First-principles data

Crystal	Symmetry	System	Theory	Remark	Result	measured
Ga<sub>5</sub>As<sub>4</sub>Bi	Imm2	-	GGA-PBEsol	without LO-TO splitting	highest-frequency Γ mode without LO–TO splitting 257 cm^-1	-
27R-SiC	R3m	-1.6% biaxial strain in the (0001) plane	vdW-DF2	-	theoretical electronic band gap 2.45 eV	unstrained SiC (4H polytype, P63mc): band gap 3.26 eV
beryllium cadmium tin arsenide (BeCdSn<sub>2</sub>As<sub>4</sub>)	I-4	-	r²SCAN	-	volume 25.2 Å³ per atom	-
zirconium titanium oxide (ZrTi<sub>2</sub>O)	Cmmm	-	GGA-PBEsol	-	EPC constant λ 0.355; electronic mean free path ℓ at 300 K 5.378 nm	-
scandium bismuth telluride (Sc<sub>4</sub>BiTe<sub>4</sub>)	C2/m	-	HSE03	-	theoretical electronic band gap 0.00 eV	-
ordered In<sub>0.5</sub>Al<sub>0.5</sub>P<sub>0.25</sub>Sb<sub>0.75</sub>	R3m	-	GGA-PBEsol	-	density of states N(E) averaged over approximately E<sub>F</sub> ± 0.2 eV 0.052 states/eV per atom; shear modulus (VRH average) 24.18 GPa; Young's modulus (Voigt–Reuss–Hill average) 62.75 GPa; elastic modulus C<sub>11</sub> 84.90 GPa; elastic modulus C<sub>12</sub> 35.92 GPa; elastic modulus C<sub>13</sub> 30.45 GPa	-
V2Pd3	I4/mmm	-	BEEF-vdW	-	density of states N(E) averaged over approximately E<sub>F</sub> ± 0.2 eV 1.108 states/eV per atom; shear modulus (VRH average) 74.83 GPa; Young's modulus (Voigt–Reuss–Hill average) 195.9 GPa; elastic modulus C<sub>11</sub> 318.5 GPa; elastic modulus C<sub>12</sub> 63.23 GPa; elastic modulus C<sub>13</sub> 130.3 GPa	-
rhodium antimonide (Rh<sub>3</sub>Sb)	I4/mmm	-	r²SCAN	-	density of states N(E) averaged over approximately E<sub>F</sub> ± 0.2 eV 1.399 states/eV per atom; average Fermi velocity 2.391 10⁵ m/s; ħω_p (directional average) 4.700 eV; in-plane Drude plasma frequency 4.567 eV; free-carrier plasma energy in the c direction 4.957 eV; mean ρ<sub>0</sub> × λ over crystal directions 8.428 10⁻¹⁶ Ω m²	-
Rh3Pd3Zn3InGa2	Cmm2	-	HSE	without LO-TO splitting	highest-frequency Γ mode without LO–TO splitting 232 cm^-1	-
RuGa<sub>2</sub> intermetallic	Fddd	under 6 GPa	r²SCAN	-	theoretical E<sub>g</sub> (direct) 1.199 eV	-
sodium tin fluoride (Na<sub>2</sub>SnF<sub>6</sub>)	P-31m	-	GGA-PBEsol	-	effective mass of electrons 0.66 m0	-
MgYAu<sub>2</sub> intermetallic	Fm-3m	-	vdW-DF-C09	-	density of states N(E) averaged over approximately E<sub>F</sub> ± 0.2 eV 0.558 states/eV per atom; average Fermi velocity 7.040 10⁵ m/s	-
SrAu2Al2	I4/mmm	-	GGA-PBEsol	-	volume 21.0 Å³ per atom	-
In<sub>3</sub>Se<sub>2</sub>S<sub>2</sub>	C2/m	(001) in-plane biaxial strain of -4.5%	r²SCAN	-	volume 22.7 Å³ per atom	-
ZrSnSe4	C2/m	-	r2SCAN-L	-	density of states N(E) averaged over approximately E<sub>F</sub> ± 0.2 eV 0.198 states/eV per atom	-
barium tantalum oxide (Ba<sub>3</sub>Ta<sub>2</sub>O<sub>8</sub>)	R-3m	-	LDA	-	theoretical E<sub>g</sub> (direct) 4.412 eV	-
ordered Al<sub>0.5</sub>In<sub>0.5</sub>O	I4mm	under uniaxial strain of +1% in the [110] direction	LDA	-	mean clamped-ion dielectric constant 4.827; long-wavelength refractive index n<sub>∞</sub> averaged over polarisation directions 2.197	-
Co2NiAl2	R3m	-	HSE	-	net magnetic moment μ 0.77 μ_B/atom	-
barium platinum tin silicide (BaPtSnSi<sub>2</sub>)	I4mm	-	GGA-PBEsol	-	density of states N(E) averaged over approximately E<sub>F</sub> ± 0.4 eV 0.333 states/eV per atom; shear modulus (VRH average) 45.94 GPa; Young's modulus (Voigt–Reuss–Hill average) 117.8 GPa; elastic modulus C<sub>11</sub> 148.8 GPa; elastic modulus C<sub>12</sub> 61.74 GPa; elastic modulus C<sub>13</sub> 60.96 GPa	-
magnesium vanadium nitride (MgVN<sub>2</sub>)	R-3m	-	BLYP	-	ΔE<sub>f</sub> -1.21 eV atom⁻¹	-
ordered In<sub>0.125</sub>Ga<sub>0.875</sub>P	R3m	-	LDA	doubtful: it includes the strain energy of another functional's geometry	ΔE<sub>f</sub> -0.36 eV atom⁻¹	-
Ru2AuAl3	P4/mmm	-	r²SCAN	-	ρλ along the c-axis 25.37 10⁻¹⁶ Ω m²	-
CrIr<sub>3</sub> intermetallic	Pm-3m	under uniaxial strain of +3% in the [111] direction	HSE	doubtful	density of states N(E) averaged over approximately E<sub>F</sub> ± 0.2 eV 0.512 states/eV per atom; spin polarization P close to the Fermi level 39.11 %; maximum local spin moment 2.965 Bohr magnetons	-
scandium carbide (Sc<sub>3</sub>C<sub>2</sub>)	R-3c	-	GGA-PBEsol	-	minimum optical phonon frequency ω<sub>min</sub> at the Γ point (imaginary modes negative) 45.73 cm^-1	-
Ba<sub>2</sub>ZnCuAl<sub>6</sub> intermetallic	R-3m	-	r²SCAN	-	theoretical density 4.046 g/cm^3; average nearest-neighbour interatomic distance 2.730 angstrom; unit-cell parameter a 6.721 angstrom; lattice parameter c 17.80 angstrom; ⟨d⟩ from the Zn site to its 6 NNs 2.512 angstrom	-
cesium rubidium tungsten fluoride (CsRbWF<sub>6</sub>)	P3m1	-	GGA-PBEsol	-	volume 17.8 Å³ per atom	-
ordered AlP<sub>0.8</sub>As<sub>0.2</sub>	I-4m2	-3.6% [100] uniaxial strain, lateral dimensions fixed	r²SCAN	-	strain-induced change in total energy 14.80 meV/atom; stress along the uniaxial loading direction (positive for tension) -6.431 GPa	-
ZnMn<sub>4</sub>S<sub>2</sub>Te<sub>3</sub>	R3m	-	PET-OMat-S (machine-learned potential)	-	elastic modulus C<sub>44</sub> 10.94 GPa; Poisson's ratio (Voigt–Reuss–Hill average) 0.337; speed of sound (longitudinal, polycrystalline) 3.516 km s⁻¹; polycrystalline transverse sound velocity 1.745 km s⁻¹; elastic-constant Debye temperature T<sub>D</sub> 194.1 K	-
ordered In<sub>0.5</sub>Ga<sub>0.5</sub>N	P3m1	-	GGA-PBEsol	-	theoretical E<sub>g</sub> (direct) 0.311 eV	In0.5Ga0.5N (alloy, wurtzite, P63mc): band gap 1.75 eV (film, 295 K, optical absorption)
BeMgCd2Se4	P-42m	-	AM05	-	ΔE<sub>f</sub> -0.74 eV atom⁻¹	-
indium oxide (In<sub>2</sub>O<sub>3</sub>)	C2/m	-	GGA-PBEsol	-	volume 12.2 Å³ per atom	In2O3 (R-3c): volume 12.61 Å³/atom (diffraction)
sodium gallium arsenide (NaGaAs)	C2/m	-3% biaxial (001) strain at constant perpendicular cell length	HSE	-	theoretical E<sub>g</sub> (direct) 1.274 eV; strain-induced change in total energy 13.95 meV/atom; average in-plane stress (tensile positive) -3.417 GPa	-